TPSS gives Ta2NbVO10 (space group Pm) (remark: doubtful: it includes the strain energy of another functional's geometry) an enthalpy of formation of -2.55 eV atom⁻¹.

DFT (PBE) predicts that MoTi4CN4 (space group R3m, No. 160) has an enthalpy of formation of -1.34 eV atom⁻¹.

DFT (r2SCAN) gives tetragonal HgAlGaSe$_4$ (space group I$\bar{4}$, tetragonal) an enthalpy of formation of -0.72 eV atom⁻¹.

DFT (PBEsol) predicts that orthorhombic HfTiSi$_2$ (space group Pmm2, orthorhombic) has an enthalpy of formation of -0.57 eV atom⁻¹.

DFT (PBEsol) gives scheelite CeGeO$_4$ an enthalpy of formation of -2.62 eV atom⁻¹.

SevenNet-0 (machine-learned potential) gives tetragonal CaLaAlO$_4$ (space group I4mm, tetragonal) an enthalpy of formation of -3.22 eV atom⁻¹.

LAK gives hexagonal BaPtSn (space group P$\bar{6}$m2, hexagonal) (remark: doubtful: it includes the strain energy of another functional's geometry) an enthalpy of formation of -0.79 eV atom⁻¹.

MACE-MPA-0 (machine-learned potential) predicts that orthorhombic NaLaTi$_2$Se$_6$ (space group Amm2, orthorhombic) has an enthalpy of formation of -1.18 eV atom⁻¹.

DFT (LDA) predicts that trigonal SrMg$_2$FeH$_8$ (space group P$\bar{3}$m1, trigonal) has an enthalpy of formation of -0.63 eV atom⁻¹.

DFT (r2SCAN) predicts that trigonal Sc$_2$Ge$_2$Se$_5$ (space group P$\bar{3}$m1, trigonal) (remark: doubtful: it includes the strain energy of another functional's geometry) has an enthalpy of formation of -1.11 eV atom⁻¹.

DFT (PBEsol) gives orthorhombic W$_2$IrPt (space group Pmm2, orthorhombic) an enthalpy of formation of -0.31 eV atom⁻¹.

SevenNet-0 (machine-learned potential) predicts that MgZnAsI (space group P3m1) has an enthalpy of formation of -0.47 eV atom⁻¹.

PET-OMat-S (machine-learned potential) predicts that hexagonal Ba$_3$ReH$_7$ (space group P6$_3$/mmc, hexagonal) has an enthalpy of formation of -0.38 eV atom⁻¹.

DFT (PBEsol) gives cubic Li$_2$PdAl (space group F$\bar{4}$3m, cubic) an enthalpy of formation of -0.51 eV atom⁻¹.

DFT (PBE) predicts that gamma-TiAl (space group P4/mmm) has an enthalpy of formation of -0.41 eV atom⁻¹. In experiments on it, the formation enthalpy is -72.7 kJ/mol, or -0.377 eV per atom.

PET-OMat-S (machine-learned potential) predicts that monoclinic Sn$_4$SSe$_2$Te (space group Cm, monoclinic) has an enthalpy of formation of -0.39 eV atom⁻¹.

DFT (PBE) gives monoclinic C$_5$Ge$_3$Si$_2$ (space group Cm, monoclinic) an enthalpy of formation of 0.30 eV atom⁻¹.

DFT (PBE) gives monoclinic PtAgCu$_4$ (space group Pm, monoclinic) an enthalpy of formation of -0.02 eV atom⁻¹.

optB88-vdW gives monoclinic Sn$_2$Ge$_2$Se$_2$TeS (space group Pm, monoclinic) (remark: doubtful: it includes the strain energy of another functional's geometry) an enthalpy of formation of -0.37 eV atom⁻¹.

DFT (PBE) predicts that Cd2BiCl (space group R3m) has an enthalpy of formation of -0.27 eV atom⁻¹.

DFT (r2SCAN) gives tetragonal Ce$_3$ZrO$_8$ (space group P4/mmm, tetragonal) an enthalpy of formation of -3.68 eV atom⁻¹.

DFT (PBE) gives tetragonal Pb$_2$TiNbO$_6$ (space group P4/mmm, tetragonal) (remark: doubtful: it includes the strain energy of another functional's geometry) an enthalpy of formation of -2.13 eV atom⁻¹.

rev-vdW-DF2 predicts that SnO (space group Cmce) (started as Cmc21) has an enthalpy of formation of -1.33 eV atom⁻¹. In the lab, SnO (P4/nmm) shows a formation enthalpy of -280.7 kJ/mol, or -1.455 eV/atom (298 K).

DFT (LDA) gives Zn5S2SeTe2 (space group R3m) an enthalpy of formation of -0.54 eV atom⁻¹.

DFT (PBE) gives tetragonal Ba$_3$HfZr$_2$O$_9$ (space group P4/mmm, tetragonal) an enthalpy of formation of -3.32 eV atom⁻¹.

SevenNet-0+D3(BJ) (machine-learned potential) gives trigonal Ba$_3$ZrTi$_2$O$_9$ (space group P$\bar{3}$m1, trigonal) an enthalpy of formation of -3.26 eV atom⁻¹.

DFT (LDA) predicts that MgZnO2 (space group Amm2) (remark: doubtful: it includes the strain energy of another functional's geometry) has an enthalpy of formation of -2.41 eV atom⁻¹.

MACE-MPA-0 (machine-learned potential) predicts that monoclinic Cd$_3$In$_2$GeO$_8$ (space group Cm, monoclinic) has an enthalpy of formation of -1.39 eV atom⁻¹.

DFT (PBE) predicts that CsBr (space group P63/mmc) has an enthalpy of formation of -1.85 eV atom⁻¹. When CsBr (Pm-3m) is measured, the formation enthalpy is -395 kJ/mol (298 K).

DFT (LDA) predicts that orthorhombic B$_2$NP (space group Imm2, orthorhombic) (remark: doubtful: it includes the strain energy of another functional's geometry) has an enthalpy of formation of -0.16 eV atom⁻¹.

DFT (PBE) predicts that hexagonal HoFeIr$_2$C$_2$ (space group P$\bar{6}$2m, hexagonal) has an enthalpy of formation of 0.18 eV atom⁻¹.

LAK predicts that LaLuSc2O6 (space group P4/mmm) (remark: doubtful: it includes the strain energy of another functional's geometry) has an enthalpy of formation of -3.46 eV atom⁻¹.